DFT results

Rb3AuCl2 in P63/mcm by DFT-HSE06 -> calculated band gap 3.1 eV
lithium magnesium palladium oxide (Li₂MgPdO₃) in Pmmn, temperature: 300 by Boltzmann equation in r²SCAN -> mean lattice thermal conductivity at 300 K by the Boltzmann equation in r2SCAN 14.14 W/(m K), lattice thermal conductivity in r2SCAN at 300 K in the worst direction 5.99 W/(m K), ratio of the lattice thermal conductivity in r2SCAN at 300 K in the best direction to that in the worst 4.6, mean width of the phonons, as a share of their frequency, in r2SCAN at 300 K 1.7 %, share of the lattice thermal conductivity that is tunnelling between modes at 300 K by the Boltzmann equation in r2SCAN 3 %
PdSeF in P4₂/mmc by r²SCAN+rVV10, from the Fermi surface -> mean plasma frequency 4.78 eV
InCl3 in P63/mmc by rev-vdW-DF2 -> density 3.05 g/cm³, energy above competing phases 147 meV/atom; vs measured: InCl3 (C2/m): density 3.46 g/cm³ (298 K)
AlTi₄GeC₂ in P6̄m2 by DFT-PBEsol -> resistivity at 300 K of a square wire 8 nm wide 25.2 μΩ cm
CaSnI4 in Pmm2 by DFT-r2SCAN -> density-of-states mass of the electrons 1.16 mₑ, electron mass in the lightest direction 0.10 mₑ, electron mass in the heaviest direction 25.06 mₑ, electrons' distance to the next band at their edge 1.32 eV, density-of-states mass of the holes 1.00 mₑ, hole mass in the lightest direction 0.40 mₑ
gallium niobium fluoride (GaNbF₆) in R3̄ by G0W0 from r²SCAN (with r²SCAN's spin-orbit coupling added) -> calculated least direct gap by G0W0 with spin-orbit coupling 6.74 eV, calculated excess of the least direct gap over the band gap by G0W0 with spin-orbit coupling 0.00 eV
V6RhSi in Pm-3 by DFT-r2SCAN -> depth of absorption at 30.4 nm by TDDFT 19.9 nm, depth of absorption at 58.4 nm by TDDFT 8.4 nm, reflectance at 30.4 nm by TDDFT 0.38 %, reflectance at 58.4 nm by TDDFT 22.5 %
potassium bismuth copper sulfide (KBi₂CuS₄) in Cm by r²SCAN+rVV10 -> volume 25 Å³/atom; vs measured: KBi2CuS4 (Cmc21): volume 24.71 Å³/atom (diffraction)
Li2CaGeO4 in I-42m by DFT-r2SCAN -> bulk modulus 93 GPa
Rh2O3(II)-type In₂O₃ by DFT-r2SCAN -> bulk modulus 183 GPa; vs measured: In2O3 (Ia-3): bulk modulus 184 GPa (powder, synchrotron XRD in diamond anvil cell at room temperature)
RbAu3S2 in P-3m1 by evGW0 -> calculated band gap 2.8 eV
NaRh₂O₄H in P2₁/m by DFT-r2SCAN -> volume 10 Å³/atom
antiperovskite SnLa₃N by phonons alone in PBEsol, at 300 K -> mean free path of electrons at 300 K 4.0 nm
KCs₂SbF₆ in R3 by DFT-r2SCAN -> energy above competing phases 52 meV/atom
Na₂SrCdBi₂ intermetallic in Pmc2₁ by DFT-r2SCAN -> density 5.88 g/cm³, energy above competing phases -32 meV/atom, cohesive energy 2.26 eV/atom, states at Fermi level 0.00 per eV per atom